Nb2C in P-3m1 was studied in a learned potential, quasi-harmonic to first order, on a structure that the potential relaxed and DFT didn't, where its thermal expansion along c at 300 K by a learned potential equals 3.9 10⁻⁶/K. In experiments on Nb2C (phase not stated), the linear thermal expansion coefficient is 8.7 10⁻⁶/K (along c).

Within derived from AMSET without the carriers' screening of phonons (r²SCAN's bands fitted to HSE06's, with spin-orbit coupling), and from the phonons' Boltzmann equation (r²SCAN), SrP in P-62m, No. 189 is found to have a peak figure of merit with holes at 900 K for the lattice scaled from 300 K of 0.264.

Within a photodiode's simulation (drift-diffusion, with HSE06's gap and AMSET on r²SCAN's bands), Mg2CdSe3 in Cmc21 (wavelength: 470, thickness: 500, diameter: 20, bias: 1.2, gap: HSE06, bands: semilocal) is found to have a quantum efficiency at 470 nm of 0.00 % and a bandwidth-efficiency product of 0.00 GHz.

Within HSE06+D3, Na2NiS2 in Cmc21 is found to have a calculated band gap of 2.42 eV.

stannite-type CuZn2GaSe4 was studied in r²SCAN+rVV10, where its lattice thermal conductivity along a at 300 K by the Boltzmann equation in r2SCAN equals 10.02 W/(m K), its lattice thermal conductivity along b at 300 K by the Boltzmann equation in r2SCAN equals 10.02 W/(m K), its lattice thermal conductivity along c at 300 K by the Boltzmann equation in r2SCAN equals 10.85 W/(m K), its free path beyond which half of the heat is carried at 300 K by the Boltzmann equation in r2SCAN equals 168.4 nm, its mean lattice thermal conductivity with one isotope of each element at 300 K by the Boltzmann equation in r2SCAN equals 10.49 W/(m K) and its share of the heat-carrying phonons' scattering that is by four-phonon collisions at 300 K by the Boltzmann equation in r2SCAN equals 14.1 %.

Within r²SCAN, for the best-conducting or the mean polarisation, Ba4Ta25O40 in P2/m, No. 10 (remark: above a zero of ε1 at 0.72 eV that is too damped to count) is found to have an energy of the lowest plasmon for the best-conducting or the mean polarisation of 13.88 eV.

K2Sb3Te6 in C2/m was studied in r²SCAN+rVV10, where its bulk modulus equals 25 GPa.

Within r²SCAN+U, FeGa2O4 in Imma is found to have a free path beyond which half of the heat is carried at 300 K by the Boltzmann equation in r2SCAN+U of 122.7 nm, a share of the heat-carrying phonons' scattering that is by four-phonon collisions at 300 K by the Boltzmann equation in r2SCAN+U of 3.6 % and a rise in the lattice thermal conductivity in r2SCAN+U at 300 K with one isotope of each element of 0.78 %.

Within Boltzmann equation in r²SCAN+U, CaVO2 in R-3m, No. 166 is found to have a share of the lattice thermal conductivity that is tunnelling between modes at 300 K by the Boltzmann equation in r2SCAN+U of 0.38 % and a mean width of the phonons, as a share of their frequency, in r2SCAN+U at 300 K of 0.7 %.

Within DD-r²SCANH with spin-orbit coupling, cation-ordered wurtzite Zn3WN4 is found to have an excess of the least direct gap over the band gap by DD-r2SCANH of 0.15 eV.

GdMoO5 in P21/c was studied in r2SCAN meta-GGA, where its formation energy equals -2.60 eV/atom.

chalcopyrite CuBSe2 in I-42d was studied in an optimally tuned hybrid (PBE-based), where its tuned share of exact exchange at short range equals 26.1 % and its spread of the Wannier function that it's tuned on equals 3.94 Å².

Within r2SCAN meta-GGA, Sr3CaSi8 in R32, No. 155 is found to have a formation energy of -0.41 eV/atom.

CeBN in Cmcm, No. 63 was studied in r2SCAN meta-GGA (remark: the magnetic order is undecided), where its magnetic moment equals 0.00 μB/atom.

RaAg2GeS4 in I222, No. 23 (element: Ge) was studied in r²SCAN+rVV10, harmonic, where its root-mean-square displacement of Ge along one axis at 298 K by r2SCAN with dispersion forces equals 0.1016 Å.

Nb3Mo5 in Im-3m was studied in r2SCAN meta-GGA, where its bulk modulus equals 238 GPa.

Within HSE06 hybrid DFT, RaMn2As2 in I4/mmm, No. 139 is found to have a calculated least direct gap of 1.39 eV.

BrF5 in Cmc21, No. 36 was studied in the Bethe-Salpeter equation (on r²SCAN's bands), where its binding energy of the lowest singlet exciton by the Bethe-Salpeter equation equals 3.628 eV, its height of the lowest singlet exciton above the lowest triplet equals 745.1 meV, its best-polarised oscillator strength of the first bright exciton equals 0.72 per nm³, its total oscillator strength of the first bright exciton equals 0.24 per nm³, its separation of the lowest singlet from the first that isn't dark equals 0.000 meV and its height of the first bright exciton above the lowest singlet equals 0.000 meV.

Within r2SCAN meta-GGA, the (100) surface of Ba3SiO5 in I4/mcm is found to have a surface energy of 0.78 J/m2.

Pd3Zn10 in Cm, No. 8 was studied in r2SCAN meta-GGA, where its ratio of the second-greatest to the greatest of the three principal plasma energies equals 0.92, its share of sunlight that a flat surface absorbs equals 35 %, its transmittance of daylight through a film 10 nm thick equals 18 %, its plasmonic quality −ε1/ε2 at 532 nm equals 0.28, its reflectance at 532 nm equals 61 % and its contrast of the reflectance between polarisations at 532 nm equals 2 points.

Within r2SCAN meta-GGA, Ba2Ag3In in Cm, No. 8 is found to have a bulk modulus of 34 GPa.

Within HSE06 hybrid DFT, Cu2ZnGeSe2S2 in C2, No. 5 is found to have a calculated least direct gap of 1.28 eV, a density of 4.95 g/cm³ and an energy above competing phases of 11 meV/atom. When Cu2ZnGeSe2S2 (alloy, I-4) is measured, the band gap is 1.69 eV (film, external quantum efficiency edge).

Y5Se4S in R-3m, No. 166 was studied in r2SCAN meta-GGA, where its logarithmic mean energy of the phonons that couple in r2SCAN equals 11.4 meV, its London penetration depth without defects in r2SCAN equals 53 nm, its coherence length without defects in r2SCAN equals 90 nm, its spread of the superconducting gap over the Fermi surface in r2SCAN equals 58 % and its product of λ and the phonons' mean square energy in r2SCAN equals 159 meV².

Within r²SCAN+rVV10, SrIn2As2 in P63/mmc, No. 194 is found to have a density of 5.52 g/cm³, an energy above competing phases of -61 meV/atom and a cohesive energy of 3.47 eV/atom.